DFT results

compound, space group, theory, C33 [GPa], C44 [GPa], C66 [GPa], measured
CeB6, "Pm-3m, #221", vdW-DF-cx, 488, 74.3, 74.3, C44 78 GPa (experiment of Nakamura et al. 1994)
Nb2CAs MAX phase, "P6_3/mmc, #194", LDA, 369, 189, 122, -
Ni3P, I-4, RPBE, 252, 58.0, 69.2, -
Fe3P, I-4, PBEsol, 356, 102, 108, -
CsMnBr3, P63/mmc, PBE+D3, 39.4, 4.2, 8.9, "C33 39.3 GPa (single crystal, 298 K, ultrasonic phase comparison), C44 2.9 GPa (single crystal, 298 K, ultrasonic phase comparison)"
NbSe3, "P2_1/m, #11", OFR2, 90.1, 32.5, 13.6, -
orthorhombic OsB2, "Pmmn, #59", r2SCAN+rVV10, 804, 196, 209, -
SrIn2As2, P63/mmc, PBE+D3, 87.2, 27.3, 31.5, -
cubic BAs, F-43m, r2SCAN0, 309, 168, 168, "C44 149 GPa (zinc blende, single crystal, 300 K, picosecond ultrasonics with literature bulk modulus)"
rocksalt BaO, -, HSEsol, 142, 36.4, 36.4, "C44 35.5 GPa (single crystal, 293 K, ultrasonic)"
wolframite InTaO4, "P2/c, #13", RPBE, 269, 69.9, 51.5, -
spinel Sn3N4, "Fd-3m, #227", r2SCANh, 298, 148, 148, -